* Ta4BaO6 in P4/mmm, no. 123: WC volume 13 Å³ per atom
* AlAgMgSe3 in Cm, no. 8: hybrid DFT (HSE06) volume 25 Å³ per atom
* SrTe3 in P-42_1m, no. 113: hybrid DFT (HSE06) volume 33 Å³ per atom
* Hf2ZrNbO8 in P-42m: DFT (r2SCAN) volume 11 Å³ per atom
* Ta6MoW4Ir in Imm2: SevenNet-l3i5 (machine-learned potential) volume 17 Å³ per atom
* Ni3S4 in C2/m, no. 12: DFT (LDA) volume 13 Å³ per atom [measured: Ni3S4 (Fd-3m): volume 16.05 Å³/atom (diffraction)]
* MoCo2NiSi5 in Cm, +1% uniaxial strain along [001]: DFT-PBEsol volume 13 Å³ per atom
* β-InSe: r2SCAN+D3(BJ) volume 30 Å³ per atom
* NiAs-type AlAs in P6_3/mmc, no. 194, under uniaxial strain of -2% in the [0001] direction: GFN1-xTB (tight binding) (remark: doubtful: it relaxed to a cell whose proportions differ from the given one's by over 8%) volume 17 Å³ per atom [measured: unstrained AlAs (F-43m): volume 22.67 Å³/atom (diffraction)]
* Ta7Ni in Im-3m, +2.25% biaxial strain in the (110) plane: hybrid DFT (HSE06) volume 17 Å³ per atom
* Sn5Ag3 in Pmmm, no. 47: PET-MAD-S 1.6 (machine-learned potential) volume 23 Å³ per atom
* GaCl3 in P-1, no. 2: HSE06+D3 volume 31 Å³ per atom [measured: GaCl3 (C2/m): volume 29.31 Å³/atom (diffraction)]
* Ni4Ta3 in I4/mmm, no. 139: hybrid DFT (HSE06) volume 14 Å³ per atom
* Bi2HgAgSr2 in P3m1, no. 156, under biaxial strain of -1.5% in the (0001) plane: DFT-PBEsol volume 30 Å³ per atom
* ordered YHf0.5Zr0.5Rh6 in I4/mmm, no. 139: PET-OMat-S (machine-learned potential) volume 16 Å³ per atom
* ordered LaAs0.8Sb0.2 in Immm, no. 71: DFT (r2SCAN) volume 31 Å³ per atom
* TlAuPd2 in P4_2/mmc, no. 131: DFT (r2SCAN) volume 17 Å³ per atom
* BaNiCu2 in R-3m: DFT-PBEsol volume 20 Å³ per atom
* InNi2Pd in P4/mmm, no. 123: DFT-PBEsol volume 14 Å³ per atom
* Al4Co2Fe in I4/mmm, no. 139: DFT-PBEsol volume 13 Å³ per atom
* FeCr3 in P6_3/mmc, no. 194: MEAM (force field) volume 12 Å³ per atom
* Ni9CoMn2 in P4/mmm, no. 123: MACE-MPA-0 (machine-learned potential) volume 11 Å³ per atom
* ordered Sn0.5Ge0.5Se in P4/mmm, no. 123: DFT-PBEsol volume 24 Å³ per atom
* Sn2CoNiSr in P4/nmm, no. 129, under biaxial strain of -0.5% in the (001) plane: DFT-PBEsol volume 20 Å³ per atom